Simulation summary

formula, symmetry, system, theory, remark, result, expt.
ZnPbSe₂, R3̄m, -, LDA, -, c44 7.18 GPa, -
CdCl2-type cadmium bromide, R3̄m, -, SevenNet-0+D3(BJ) (machine-learned potential), -, c44 4.79 GPa; isotropic Poisson ratio (VRH) 0.308, -
TiCrCN, R3m, -, PET-OMat-S (machine-learned potential), not the ground state, c44 84.28 GPa; isotropic Poisson ratio (VRH) 0.291; longitudinal wave velocity of the polycrystalline aggregate 8.015 km/s; shear sound speed (polycrystalline) 4.352 km/s; Debye temperature from elastic constants 684.8 K, -
SbBiSe₂Te, R3m, -, PBE+D3(BJ), -, c44 31.28 GPa; isotropic Poisson ratio (VRH) 0.240, -
Al4TeSeS2, P3m1, on the lattice of Ga4TeSeS2, MACE-MPA-0+D3(BJ) (machine-learned potential), -, c44 12.79 GPa, -
cinnabar cadmium telluride, P3₂21, constrained to the HgTe lattice, PBEsol, -, c44 19.77 GPa; isotropic Poisson ratio (VRH) 0.282; longitudinal wave velocity of the polycrystalline aggregate 2.929 km/s; shear sound speed (polycrystalline) 1.614 km/s; Debye temperature from elastic constants 172.4 K, "unstrained CdTe (F-43m): Poisson's ratio = 0.4; unstrained CdTe (phase not stated): Debye temperature = 158 K (bulk value); unstrained CdTe (zincblende, F-43m): longitudinal speed of sound = 3.4 km/s (300 K), transverse speed of sound = 1.7 km/s (300 K)"
Nb₂Ta₂HfN₅, R3m, -, PET-OMat-S (machine-learned potential), -, c44 152.9 GPa, -
Pd₆AlBBi, P6̄, -, PET-OMat-S (machine-learned potential), -, c44 48.44 GPa; isotropic Poisson ratio (VRH) 0.396; longitudinal wave velocity of the polycrystalline aggregate 4.053 km/s; shear sound speed (polycrystalline) 1.680 km/s; Debye temperature from elastic constants 227.7 K, -
Al₂NP, R3m, -, SevenNet-0 (machine-learned potential), -, "c44 38.41 GPa; isotropic Poisson ratio (VRH) 0.316; theoretical Vickers hardness (Hv, empirical model) 5.369 GPa; longitudinal wave velocity of the polycrystalline aggregate 6.915 km/s; shear sound speed (polycrystalline) 3.586 km/s; Debye temperature from elastic constants 486.1 K", -
ordered In₀.₈Al₀.₂N, R3m, -, SevenNet-l3i5 (machine-learned potential), -, "c44 44.06 GPa; isotropic Poisson ratio (VRH) 0.326; theoretical Vickers hardness (Hv, empirical model) 8.038 GPa; longitudinal wave velocity of the polycrystalline aggregate 5.784 km/s; shear sound speed (polycrystalline) 2.941 km/s; Debye temperature from elastic constants 397.8 K", -
rhodium (Rh), Fm3̄m, -, PBEsol, -, c44 215.4 GPa, "C44 = 184 GPa (fcc, 300 K)"
B2 cobalt aluminide, Pm3̄m, -, PBE, -, c44 141.3 GPa; isotropic Poisson ratio (VRH) 0.246; longitudinal wave velocity of the polycrystalline aggregate 7.280 km/s; shear sound speed (polycrystalline) 4.223 km/s; Debye temperature from elastic constants 616.4 K, "Debye temperature = 630 K (calorimetric, adiabatic low-temperature calorimetry)"